First-principles data

Fe7Al2 in #164, external pressure of 3 GPa / MEAM (force field) / mean atomic volume: 11.7 A^3/atom
Hf6AuSn in #200 / PET-OMat-S (machine-learned potential) / mean atomic volume: 21.1 A^3/atom
ZrV3B8 in #191 / r2SCAN meta-GGA / mean atomic volume: 8.4 A^3/atom
ordered Cd0.25Hg0.75S0.75Te0.25 in #31 / Stillinger-Weber (force field) / mean atomic volume: 27.0 A^3/atom
MgZnO2 in C222 / DFT (PBEsol) / mean atomic volume: 11.8 A^3/atom
GeSbSe3 in #148, uniaxially strained by +1% along [1-100] / r2SCAN+D3(BJ) / mean atomic volume: 26.9 A^3/atom
ReAlGe in #129 / r2SCAN meta-GGA / mean atomic volume: 14.3 A^3/atom
CaZrIr2Al in #119 / HSE06 hybrid DFT / mean atomic volume: 20.1 A^3/atom
La3Sb2S in P-3m1 / DFT (PBEsol) / mean atomic volume: 30.4 A^3/atom
SrSbBiO6 in #149, uniaxially strained by +3% along [11-20] / r2SCAN meta-GGA / mean atomic volume: 15.4 A^3/atom
Na4OCl2 in #139 / SevenNet-l3i5 (machine-learned potential) / mean atomic volume: 20.6 A^3/atom
HfPt2Se5Te in #156, -0.8% isotropic strain within the (0001) plane / vdW-DF3-opt2 / mean atomic volume: 23.0 A^3/atom
WMoIrCo in #47, +1.2% isotropic strain within the (001) plane / r2SCAN meta-GGA / mean atomic volume: 14.1 A^3/atom
Rb4K2OTe2 in #139 / r2SCAN meta-GGA / mean atomic volume: 36.5 A^3/atom
ordered Sc0.2In0.4Ga0.4N in #160 / HSE06 hybrid DFT / mean atomic volume: 13.6 A^3/atom
ordered Ba0.5Ca0.5Te in #194 / r2SCAN meta-GGA / mean atomic volume: 37.8 A^3/atom
KB2NbO6 in R-3 / r2SCAN meta-GGA / mean atomic volume: 12.5 A^3/atom
NbRu2Al in #225, uniaxially strained by +1% along [111] / HSE06 hybrid DFT / mean atomic volume: 14.4 A^3/atom [expt.: unstrained NbRu2Al (Fm-3m): volume = 14.43 Å³/atom (diffraction)]
WSCl4 in #2 / r2SCAN+D3(BJ) / mean atomic volume: 25.9 A^3/atom [expt.: volume = 26.27 Å³/atom (diffraction)]
In4PAs3 in P3m1 / DFT (PBEsol) / mean atomic volume: 27.5 A^3/atom
PdCu2 in C2/m, -1.2% uniaxial strain along [100] / HSE06 hybrid DFT / mean atomic volume: 13.0 A^3/atom
AgCuSn4 in #123 / MACE-MPA-0 (machine-learned potential) / mean atomic volume: 25.0 A^3/atom
TaNi6Sn in #123, +2% isotropic strain within the (110) plane / HSE06 hybrid DFT / mean atomic volume: 12.6 A^3/atom
ordered Hf0.25Zr0.25Ti0.5N in #47 / PET-MAD-S 1.6 (machine-learned potential) / mean atomic volume: 10.9 A^3/atom